Calculated properties

According to HSE06, LaInO3 [P63/mmc] has a volume of 16 Å³ per atom. In the lab, LaInO3 (Pnma) shows a volume of 13.97 Å³/atom (295 K, diffraction).